- cubic BaLa$_2$O$_4$ (Fd$\bar{3}$m): r²SCAN50 volume 20.3 Å³ per atom
- monoclinic CaPb$_2$WO$_6$ (C2/m): MACE-MPA-0 (machine-learned potential) volume 14.8 Å³ per atom
- rhombohedral Mg$_4$ZnS$_4$Se (R3m): r2SCAN volume 22.7 Å³ per atom
- rhombohedral Ta$_2$B (R3m): MACE-MPA-0 (machine-learned potential) (remark: doubtful: it relaxed to a cell whose proportions differ from the given one's by over 8%) volume 14.2 Å³ per atom; vs experiment: Ta2B (I4/mcm): volume = 13.56 Å³/atom (diffraction)
- monoclinic Mg$_4$BrClI$_6$ (Cm): r²SCAN+D3(BJ) volume 32.3 Å³ per atom
- A15 Cr$_3$Ge, -3% (001) biaxial strain: HSE06 volume 11.0 Å³ per atom
- orthorhombic CSi$_5$ (Imm2): PBEsol volume 16.2 Å³ per atom
- HgZnS2 (R3m): r2SCAN volume 22.6 Å³ per atom